Task: estimate the CHGNet 0.3.0 (machine-learned potential) result for ZnTe (F-43m).
Answer: average volume per atom 29.7 Å³ per atom
In the lab, it shows a volume of 28.22 Å³/atom (diffraction).

Task: estimate the GFN1-xTB (tight binding) result for GeSi<sub>3</sub>C<sub>3</sub>Sn (P3m1, no. 156) (at a pressure of 4 GPa).
Answer: DOS near E<sub>F</sub> (about ±0.4 eV) 0.121 states/eV per atom

Task: estimate the DFT (PBE) result for cinnabar-type cadmium telluride (P3<sub>2</sub>21, no. 154) (cell parameters taken from HgTe).
Answer: polycrystalline shear modulus in the Voigt-Reuss-Hill approximation 14.86 GPa, modulus of elasticity (Hill average) 38.61 GPa, C<sub>11</sub> 49.32 GPa, C<sub>12</sub> 18.80 GPa, C<sub>13</sub> 24.77 GPa and C<sub>33</sub> 53.76 GPa
In experiments on unstrained CdTe (F-43m), the shear modulus is 14.2 GPa and the Young's modulus is 37.3 GPa.

Task: estimate the DFT-LDA result for hexagonal sodium bismuthide (P6<sub>3</sub>/mmc, no. 194) (remark: doubtful).
Answer: C<sub>44</sub> 8.26 GPa, ν (Hill average) 0.259, longitudinal sound velocity v<sub>l</sub> (polycrystalline) 3.039 km/s, polycrystalline shear wave velocity 1.733 km/s and θ<sub>D</sub> from elastic constants 186.8 K

Q: What does DFT (PBE) give for Ba<sub>3</sub>HfZr<sub>2</sub>O<sub>9</sub> (Cmmm, no. 65)?
A: The electron effective mass m* is 0.50 m0.

Task: estimate the DFT (PBEsol) result for an isolated sheet of HfVSe<sub>4</sub> (biaxial strain ε<sub>∥</sub> = +4%).
Answer: net spin moment 0.18 Bohr magnetons per atom

Task: estimate the GFN1-xTB (tight binding) result for MoSSe (P6<sub>3</sub>mc, no. 186) (ε<sub>biax</sub> = +0.8% in the (0001) plane) (remark: doubtful: it relaxed to a cell whose proportions differ from the given one's by over 8%; without LO-TO splitting).
Answer: top zone-centre optical mode 362 1/cm
In the lab, MoSSe (P3m1) shows a highest zone-centre phonon of 442 cm⁻¹ (film, 1 layer, 10 K, Raman).

Task: estimate the PET-OMat-S+D3(BJ) (machine-learned potential) result for In3GaSe2S2 (P3m1).
Answer: E<sub>f</sub> -0.55 eV/atom

Task: estimate the DFT (PBEsol) result for ordered AlP<sub>0.75</sub>As<sub>0.25</sub> (Amm2, no. 38).
Answer: electron effective mass m* 0.30 m0

Q: What does r2SCAN meta-GGA give for bismuth-V?
A: The average volume per atom is 31.3 Å³ per atom.
In the lab, Bi (R-3m) shows a volume of 35.38 Å³/atom (diffraction).

Q: What does GFN1-xTB (tight binding) give for Ga<sub>2</sub>AlBP<sub>4</sub> (Pm, no. 6) ((001) in-plane biaxial strain of -4.5%, no out-of-plane cell relaxation)?
A: The strain energy is 54.57 meV/atom and the mean in-plane stress σ<sub>∥</sub> (positive = tensile) is -11.02 GPa.

Q: What does DFT (PBEsol) give for SnWO<sub>5</sub> (Pm, no. 6) (uniaxial [001] strain of +2.4%)?
A: The strain energy is 1.444 meV/atom and the applied uniaxial stress (σ > 0 for tension) is 1.709 GPa.

Task: estimate the PET-OMAD-S (machine-learned potential) result for copper indium oxide (R3m, no. 160) (uniaxial [11-20] strain of -0.75%).
Answer: average volume per atom 13.5 Å³ per atom
In experiments on unstrained CuInO2 (R-3m), the volume is 13.60 Å³/atom (diffraction).

Q: What does PBE0@PBE give for ZrO2 (Pca21) (+2.25% uniaxial strain along [001])?
A: The calculated electronic band gap is 6.51 eV.
In the lab, unstrained ZrO2 (phase not stated) shows a band gap of 5.8 eV (indirect).

Q: What does DFT (PBEsol) give for ordered Mg<sub>0.5</sub>Zn<sub>0.5</sub>O (P-4m2, no. 115) (ε<sub>biax</sub> = +1% in the (001) plane)?
A: The calculated smallest valence-to-conduction band gap at the same k-point is 1.811 eV.
As measured, Mg0.5Zn0.5O (alloy, P63mc) has a band gap of 4.5 eV (film).

Task: estimate the DFT (PBE) result for CoZnTe<sub>2</sub> (P3m1, no. 156) (ε<sub>biax</sub> = +0.75% in the (11-20) plane).
Answer: strain perpendicular to the (11-20) plane -0.689 %

Task: estimate the PET-OMat-S (machine-learned potential) result for ordered Si<sub>2.5</sub>Ge<sub>0.5</sub>N<sub>4</sub> (Pm, no. 6).
Answer: average volume per atom 10.9 Å³ per atom

Task: estimate the r2SCAN+rVV10 result for TiPdTe<sub>4</sub> (P2/m, no. 10) (cell parameters taken from TiFeTe<sub>4</sub>).
Answer: DOS near E<sub>F</sub> (about ±0.4 eV) 0.554 states/eV per atom

Task: estimate the PBE+D3(BJ) result for ZrMoS<sub>4</sub> (P-6m2, no. 187) (uniaxial [11-20] strain of +1.5%) (remark: doubtful).
Answer: DOS near E<sub>F</sub> (about ±0.2 eV) 0.169 states/eV per atom

Q: What does MACE-MPA-0 (machine-learned potential) give for ordered Al<sub>0.125</sub>Ga<sub>0.875</sub>P<sub>0.125</sub>As<sub>0.875</sub> (Cm, no. 8)?
A: The θ<sub>D</sub> from elastic constants is 312.5 K.

Q: What does DFT (PBE) give for CaAl2Si2-type BaCd<sub>2</sub>As<sub>2</sub>?
A: The lattice parameter a is 4.590 Å, the c is 7.755 Å, the crystal density is 6.009 g/cc and the average nearest-neighbor distance is 2.892 Å.
When it is measured, a = 4.492, c = 7.689 Å (powder X-ray diffraction).

Task: estimate the TPSS result for ZrTiSi2 (P21/m) (+1% biaxial strain in the (010) plane).
Answer: DOS near E<sub>F</sub> (about ±0.2 eV) 0.320 states/eV per atom

Q: What does WC give for Pd<sub>3</sub>AgCu<sub>2</sub>Sn<sub>2</sub> (Pm, no. 6)?
A: The E<sub>f</sub> is -0.27 eV/atom.

Q: What does SevenNet-l3i5 (machine-learned potential) give for Ce<sub>2</sub>SnO<sub>6</sub> (P-3m1, no. 164)?
A: The C<sub>44</sub> is 95.70 GPa, the ν (Hill average) is 0.353, the longitudinal sound velocity v<sub>l</sub> (polycrystalline) is 6.059 km/s, the polycrystalline shear wave velocity is 2.889 km/s and the θ<sub>D</sub> from elastic constants is 412.2 K.